Calculated properties

Experiment gives Ti2O3 (R-3c) a shear modulus of 94.5 GPa. At the r2SCAN meta-GGA level, Th2S3-type Ti2O3 (space group Pnma) shows a shear modulus of 162 GPa and a Young's modulus of 403 GPa.

According to r2SCAN+U, BaTi$_4$O$_6$ (space group P4/mmm) has a calculated band gap of 0.23 eV.

According to r2SCAN meta-GGA, CeSiO (space group R$\bar{3}$m) (remark: the magnetic order is undecided) has a magnetic moment of 0.00 μB per atom.

In the lab, Tl2S (R3) shows a volume of 28.71 Å³/atom (diffraction). According to r2SCAN+rVV10, Tl$_2$S (space group R$\bar{3}$m) (without spin polarization) has a volume of 30.0 Å³ per atom.

At the r2SCAN+rVV10 level, ZnIn2SnP4 (space group I-42m) shows a formation energy of -0.30 eV per atom.

At the r2SCAN meta-GGA level, a (310) slab of HfNb$_6$Mo$_2$ (space group C2/m) (remark: on (310), with the saddle 0.61 eV below the gas) shows a barrier to splitting gaseous H2O in r2SCAN of 0.00 eV.

According to r2SCAN meta-GGA, Nb as a dilute alloying solute in Hf$_2$SnN MAX phase (space group P6$_3$/mmc) has a heat of solution of Nb of -0.22 eV, a heat of solution of Nb at saturation of 0.17 eV and a change of volume by one atom of Nb of -0.7 Å³.

According to HSE06 hybrid DFT, AgMg2InSe4 (space group Pmn21) has a magnetic moment of 0.00 μB per atom.

According to r2SCAN+rVV10, ScRhGe (space group Pnma) has a volume of 16.5 Å³ per atom.

According to DFT (PBEsol), Ru$_3$Ge (space group P4/mmm) has a bulk modulus of 288 GPa.

At the r2SCAN meta-GGA level, the (211) surface of ZrOsAl (space group Amm2) shows a surface energy of 2.22 J/m².

At the the study of doping limits (r2SCAN+rVV10, against HSE06's band edges) level, Bi$_4$CdTe$_7$ (space group P$\bar{3}$m1) shows a n-type doping limit below the conduction-band bottom of 0.217 eV and a p-type doping limit above the valence-band top of 0.36 eV.

At the r2SCAN+rVV10 level, Ti3Se3S (space group P63/m) shows a formation energy of -1.48 eV per atom.

At the r2SCAN meta-GGA level, Mg$_8$Al$_8$SbO$_8$N$_7$ (space group P1) shows a formation energy of -2.01 eV per atom.

According to r2SCAN meta-GGA, a He interstitial in Hf$_3$Zr$_6$O (space group Cmc2$_1$) has a binding energy of one added He atom of -2.49 eV, a volume that one added He atom takes up of 7.4 Å³ and a change of the cell's net moment with one He atom added of 0.00 μB.

At the G0W0@r2SCAN (with r2SCAN's spin-orbit coupling added) level, AuK₃Te (space group Pnma) shows a calculated least direct gap by G0W0 with spin-orbit coupling of 3.11 eV and a calculated excess of the least direct gap over the band gap by G0W0 with spin-orbit coupling of 0.00 eV.

According to r2SCAN meta-GGA, CdAlBiTe (space group Pmn2$_1$) has a formation energy of -0.29 eV per atom.

At the the study of doping limits (r2SCAN+rVV10, against HSE06's band edges) level, CaAl2Si2-type BaMg2As2 (space group P-3m1) shows a n-type doping limit below the conduction-band bottom of -0.71 eV, a p-type doping limit above the valence-band top of -0.05 eV and a lower doping limit of -0.71 eV.

According to r2SCAN+U, scaled to measurement, SrMgP$_2$O$_7$ (space group P2$_1$/c) has an energy of Mn²⁺'s emission from r2SCAN+U of 1.84 eV.

According to r2SCAN meta-GGA, Mg$_2$NbN$_3$ (space group C2/c) has an electronic permittivity by r2SCAN of 6.04.

At the r2SCAN+rVV10 level, Ca2CdSe3 (space group Cc) shows a formation energy of -1.55 eV per atom.

At the r2SCAN meta-GGA level, Ti$_2$Si (space group I4/mcm) shows an elongation of the equilibrium shape of 1, a flatness of the equilibrium shape of 1.07, a mean surface energy of the equilibrium shape of 2.314 J/m², a formation energy of a 5 nm particle of -0.434 eV per atom and a sphericity of the equilibrium shape of 0.96.

According to r2SCAN+rVV10, a (02$\bar{2}$1) slab of Cs$_4$BaI$_6$ (space group R$\bar{3}$c) has a surface energy of 0.22 J/m².

At the r2SCAN meta-GGA level, a (12$\bar{3}$2) slab of PbSn$_{15}$S$_{32}$ (space group R$\bar{3}$m) (remark: may be polar) shows a surface energy of 0.41 J/m².

According to r2SCAN meta-GGA, BaSnP (space group P4/nmm) has a density of 4.86 g/cm³, an energy above competing phases of 27 meV/atom, a cohesive energy of 3.76 eV/atom and a states at Fermi level of 0.35 per eV per atom.

According to r2SCAN meta-GGA, Zr2Tc3Si4 (space group P21/c) has a calculated band gap of 0.00 eV.

According to r2SCAN meta-GGA, CeCoGe (space group P4/nmm) has a size of the spin polarisation at Fermi level of 43 %.

According to HSE06 hybrid DFT, In2SnO5 (space group Cmc21) has a formation energy of -1.61 eV per atom.

At the r2SCAN meta-GGA level, HgRb₂SnTe₄(110) surface (space group I4̄2m) shows a surface energy of 0.19 J/m².

According to r2SCAN+rVV10, CaMg2Sb2 (space group P-3m1) has a formation energy of -0.88 eV per atom.

At the r2SCAN meta-GGA level, the (100) surface of AgIn (space group Pnma) shows a work function of 4.14 eV.

At the HSE06 hybrid DFT level, K$_3$BiO$_4$ (space group P$\bar{1}$) shows a calculated least direct gap of 2.94 eV and a calculated band gap with spin-orbit coupling of 2.97 eV.